{"compound": "W2CrO9", "space_group": "P4/mmm", "method": "PET-OMat-S (machine-learned potential)", "remark": "without LO-TO splitting", "highest optical phonon frequency at Γ [cm-1]": 869}
{"compound": "In5GaN5Sb", "space_group": "P3m1", "method": "RPBE", "calculated band gap [eV]": 0.00}
{"compound": "MoNbTi2O8", "space_group": "C2/m", "system": "under 2 GPa pressure", "method": "LDA+U", "net magnetic moment μ [μ_B/atom]": 0.20}
{"compound": "Ge5SiN8", "space_group": "I-4", "system": "biaxially strained by +2% in the (001) plane, cell otherwise fixed", "method": "r2SCAN meta-GGA", "mean distance to the closest neighbouring atom [Å]": 1.824, "distance from nitrogen to the closest atom in its first coordination shell [Å]": 1.771, "maximum first-shell N–neighbour separation r_max [Å]": 1.888}
{"compound": "BaAu2", "space_group": "P6/mmm", "method": "DFT (PBE)", "remark": "doubtful", "average DOS within approximately ±0.2 eV of the Fermi level [states/eV per atom]": 0.310}
{"compound": "Al2PSb", "space_group": "R3m", "system": "(0001) biaxial strain, ε = -1%", "method": "PET-OMat-S (machine-learned potential)", "frequency of the lowest Γ-point optical mode (negative values denote imaginary frequencies) [cm-1]": 68.94}
{"compound": "SbF3", "space_group": "Fm-3m", "method": "DFT (PBEsol)", "remark": "doubtful", "hole eff. mass (directional harmonic avg.) [mₑ]": 0.761}
{"compound": "PbSnO2", "system": "2D sheet, ε_biax = +1% in plane", "method": "DFT (PBE)", "remark": "without LO-TO splitting", "highest optical phonon frequency at Γ [cm-1]": 469}
{"compound": "pre-perovskite PbTiO3", "system": "(110) biaxial strain, ε = -2.25%", "method": "r2SCAN meta-GGA", "remark": "doubtful", "hole eff. mass (directional harmonic avg.) [mₑ]": 1.282}
{"compound": "Al3GaSb4", "space_group": "P-43m", "method": "B3LYP", "calculated direct band gap [eV]": 1.739}
{"compound": "1T-SnSe2", "space_group": "P-3m1", "system": "+0.5% [11-20] uniaxial strain", "method": "MACE-MPA-0+D3(BJ) (machine-learned potential)", "remark": "without LO-TO splitting", "highest optical phonon frequency at Γ [cm-1]": 212}
{"compound": "KTiS2", "space_group": "R-3m", "system": "(11-20) biaxial strain, ε = +3%", "method": "DFT (PBE)", "average DOS within approximately ±0.2 eV of the Fermi level [states/eV per atom]": 0.444, "mean magnitude of the group velocity on the Fermi surface [10⁵ m/s]": 1.787, "spin polarization near the Fermi level [%]": 71.85, "highest spin magnetic moment among all atomic sites [μB]": 0.797, "strain energy [meV atom⁻¹]": 12.71, "average in-plane stress (tensile positive) [GPa]": 3.192}
{"compound": "InGaAs2", "space_group": "P3m1", "method": "DFT (PBEsol)", "ΔE_f [eV per atom]": -0.22}
{"compound": "Rb2Pd3Se4", "space_group": "Fddd", "method": "DFT (PBEsol)", "ΔE_f [eV per atom]": -0.71}
{"compound": "BaCaTi2O6", "space_group": "P4/mmm", "system": "+1.5% biaxial strain in the (001) plane, other dimensions held", "method": "DFT (PBEsol)", "CBM effective mass [mₑ]": 0.56}
{"compound": "WRu2", "space_group": "P-3m1", "method": "DFT-LDA", "average DOS within approximately ±0.2 eV of the Fermi level [states/eV per atom]": 0.908, "mean magnitude of the group velocity on the Fermi surface [10⁵ m/s]": 3.915}
{"compound": "wurtzite InN", "space_group": "P6_3mc", "method": "r2SCAN+D3(BJ)", "remark": "doubtful: so small a gap may close between the k-points", "calculated band gap [eV]": 0.09, "measured": "band gap 0.7 eV (photoluminescence)"}
{"compound": "ScAlO3", "space_group": "C2/c", "system": "under 8 GPa pressure", "method": "r2SCAN meta-GGA", "hole eff. mass (directional harmonic avg.) [mₑ]": 0.937}
{"compound": "CaFe2GeO6", "space_group": "C2", "method": "PBE+U", "lattice parameter a [Å]": 10.26, "b-axis lattice constant [Å]": 8.956, "c-axis length [Å]": 5.544, "∠(a, c) of the conventional cell [°]": 104.0}
{"compound": "ScNbNi2", "space_group": "Pm", "method": "PET-OMat-S (machine-learned potential)", "remark": "without LO-TO splitting", "highest optical phonon frequency at Γ [cm-1]": 242}
{"compound": "CdCuSSe", "space_group": "Pmm2", "method": "MACE-MPA-0 (machine-learned potential)", "cell volume per atom [A^3/atom]": 23.4}
{"compound": "SnSSe", "space_group": "P3m1", "system": "(0001) biaxial strain, ε = -1.2%", "method": "rev-vdW-DF2", "cell volume per atom [A^3/atom]": 24.3}
{"compound": "PrBi2O4I", "space_group": "P4/mmm", "system": "-0.5% [100] uniaxial strain", "method": "DFT (PBEsol)", "average DOS within approximately ±0.2 eV of the Fermi level [states/eV per atom]": 1.047, "spin polarization near the Fermi level [%]": 97.02, "highest spin magnetic moment among all atomic sites [μB]": 1.795, "strain energy [meV atom⁻¹]": 0.146, "longitudinal stress in uniaxial tension (+) or compression (−) [GPa]": -0.557}
{"compound": "Ba3HfTi2O9", "space_group": "Pmm2", "system": "(100) biaxial strain, ε = -1.2%", "method": "PET-OMat-S (machine-learned potential)", "cell volume per atom [A^3/atom]": 13.7}